Calculations on L1₂-ordered Pt3Ag (uniaxial strain ε = +1.6% along [001]) with LDA (remark: without LO-TO splitting) yield a top optical phonon of 217 cm-1.

With r²SCAN, we obtain for BaN2 (I4/mmm) (remark: without LO-TO splitting) a top optical phonon of 1607 cm-1.

Calculations on CdZn3S4 (R3m) (under 3 GPa pressure) with PBEsol (remark: without LO-TO splitting) yield a top optical phonon of 360 cm-1.

Calculations on Mn3FeNi2 (P4/mmm) (+3% biaxial strain in the (110) plane) with PBEsol (remark: without LO-TO splitting) yield a top optical phonon of 275 cm-1.

Calculations on ZnTe (F-43m) with HSE06 (remark: without LO-TO splitting) yield a top optical phonon of 174 cm-1. When it is measured, the highest zone-centre phonon is 176.8 cm⁻¹ (inelastic neutron scattering at room temperature).

Calculations on Ga3BN2P2 (P-4m2) with LDA (remark: without LO-TO splitting) yield a top optical phonon of 718 cm-1.

Calculations on omega-phase Ti (under uniaxial strain of +2.4% in the [1-100] direction, other dimensions fixed) with SG4 (remark: without LO-TO splitting) yield a top optical phonon of 221 cm-1.

Calculations on Mg2Al2Te4Se (P-3m1) (+1% uniaxial strain along [1-100]) with r2SCAN+D3(BJ) (remark: without LO-TO splitting) yield a top optical phonon of 416 cm-1.

With PET-OMat-S (machine-learned potential), we obtain for Ag9Pt (P4/mmm) (remark: without LO-TO splitting) a top optical phonon of 168 cm-1.

With HSE06, we obtain for Rh3NiAl4 (P4/mmm) (remark: without LO-TO splitting) a top optical phonon of 431 cm-1.

With HSE06, we obtain for LaScNi2Sn2 (P-3m1) (under +1.5% shear between [11-20] and [0001]) (remark: without LO-TO splitting) a top optical phonon of 236 cm-1.

Calculations on Ta3AuZn2 (P4/mmm) with PET-OMat-S (machine-learned potential) (remark: without LO-TO splitting) yield a top optical phonon of 218 cm-1.

Calculations on zincblende SiGe (uniaxial strain ε = +0.75% along [110]) with SevenNet-l3i5 (machine-learned potential) (remark: without LO-TO splitting) yield a top optical phonon of 337 cm-1. As measured, Si0.5Ge0.5 (diamond-type random alloy, Fd-3m) has a highest zone-centre phonon of 490 cm⁻¹ (film, 300 K, Raman scattering).

Calculations on PdGa2 (Fm-3m) with r²SCAN (remark: without LO-TO splitting) yield a top optical phonon of 178 cm-1.

With r²SCAN, we obtain for Hf2WGa3 (R-3m) (on the lattice of Hf2WAl3) (remark: without LO-TO splitting) a top optical phonon of 309 cm-1.

Calculations on Nb2MoO8 (P1) (+1.6% biaxial strain in the (001) plane) with PBEsol (remark: without LO-TO splitting) yield a top optical phonon of 943 cm-1.

With HSE06, we obtain for Al4NP2Sb (P-4m2) (biaxially strained by -0.8% in the (110) plane) (remark: without LO-TO splitting) a top optical phonon of 506 cm-1.

Calculations on IrAl2 (Immm) with PBEsol (remark: without LO-TO splitting) yield a top optical phonon of 446 cm-1.

Calculations on HgCdSSe (P63mc) with PBEsol (remark: without LO-TO splitting) yield a top optical phonon of 273 cm-1.

Calculations on 2H-SiC (under +1.2% shear between [11-20] and [1-100]) with GFN1-xTB (tight binding) (remark: without LO-TO splitting) yield a top optical phonon of 712 cm-1. In experiments on unstrained SiC (3C (zinc blende), F-43m), the highest zone-centre phonon is 797.5 cm⁻¹ (292 K, FTIR reflectance).

Calculations on CaNiAg4 (P-6m2) with SevenNet-0 (machine-learned potential) (remark: without LO-TO splitting) yield a top optical phonon of 219 cm-1.

Calculations on Pt2Si (I4/mmm) with PET-OMAD-S (machine-learned potential) (remark: doubtful; without LO-TO splitting) yield a top optical phonon of 328 cm-1.

With MACE-MPA-0 (machine-learned potential), we obtain for Hf2V2N3 (I4/mmm) (remark: without LO-TO splitting) a top optical phonon of 713 cm-1.

With r²SCAN, we obtain for Ti4MoCu3 (P4/mmm) (remark: without LO-TO splitting) a top optical phonon of 276 cm-1.